DFT results

| Compound | Symmetry | System | measured | Functional | Remark | Result |
|---|---|---|---|---|---|---|
| PdAs3 | Im-3 | - | - | DFT (r2SCAN) | - | filled d-band upper edge position -2.60 eV |
| Bi4Pt3La3 | I-43d | - | - | DFT (r2SCAN) | - | shear modulus 23 GPa; Young's modulus of elasticity 63 GPa |
| KSrRuO4 | P4/nmm | - | - | r2SCAN+rVV10 | - | volume per atom 13.9 Å^3/atom |
| CsCrI3 | C2/c | - | - | DFT (r2SCAN) | - | mass per unit volume 4.57 g/cm^3; formation energy ΔEcp relative to the most competing phases -11 meV/atom; cohesive energy per atom 2.69 eV atom⁻¹ |
| Bi2O3 (bismuth(III) oxide) | Pnma | - | Bi2O3 (β, tetragonal, P-421c): band gap = 2.58 eV | DFT (PBE) | - | calculated smallest valence-to-conduction band separation at the same k-point 1.23 eV |
| TiZr9 | Amm2 | - | - | DFT (r2SCAN) | - | magnetic moment per atom 0.00 Bohr magnetons per atom |
| Al2HgS4 | I-4 | - | - | DD-RSH-CAM with spin-orbit coupling | - | calculated DD-RSH-CAM minimum direct gap minus fundamental gap 0.09 eV |
| Al3Na4Si3O13 | C2 | - | - | DFT (r2SCAN) | the magnetic order is undecided | highest magnetic moment on any atom 0.88 Bohr magnetons; volume magnetization μ0M 0.04 T |
| OsPTe | P21/c | - | - | DFT (r2SCAN) | - | E_form -0.43 eV atom⁻¹ |
| stannite-type CCoTS | - | - | volume = 19.63 Å³/atom (diffraction) | DFT (r2SCAN) | - | volume per atom 19.4 Å^3/atom |
| InHo | Pm-3m | element: H | - | DFT (r2SCAN) | 4f levels left out | average binding energy Eb of H in the voids of the host lattice 0.02 eV atom⁻¹; volume expansion upon H insertion 30.1 %; decomposition energy after filling with hydrogen (negative if stable) 332 meV/atom; average volume change per H atom added 5.2 Å3; average binding energy of inserted H 0.02 eV |
| MgWO4 (magnesium tungsten oxide) | F-43m | - | MgWO4 (P2/c): formation enthalpy = -345.2 kcal/mol (298 K) | hybrid DFT (HSE06) | - | E_form -2.44 eV atom⁻¹ |
| vacancy-ordered double perovskite Cs2HfBr6 | Fm-3m | gap: HSE06, wavelength: 589, thickness: 500 | - | r2SCAN+rVV10 with independent particles and HSE06's gap | - | spread in the absorption edge across light polarizations 0.00 eV; optical absorption coefficient α at 589 nm 0.00 per μm; IPA optical dielectric constant 3.54; Abbe value 23.5 |
| TaNiSr2O6 | I4/m | - | - | DFT (r2SCAN) | the magnetic order is undecided | highest magnetic moment on any atom 0.91 Bohr magnetons; volume magnetization μ0M 0.10 T; absolute spin polarisation at the Fermi level 100 %; energy by which FM order is favored over the best competing order 0.0 meV per magnetic atom |
| BaAs2 | Pc | - | - | r2SCAN+rVV10 | - | E_form -0.99 eV atom⁻¹ |
| CoSc2LiSi2 | P-62m | - | - | DFT (r2SCAN) | the magnetic order is undecided | highest magnetic moment on any atom 1.11 Bohr magnetons; volume magnetization μ0M 0.00 T; absolute spin polarisation at the Fermi level 0.0 %; energy by which FM order is favored over the best competing order -5 meV per magnetic atom |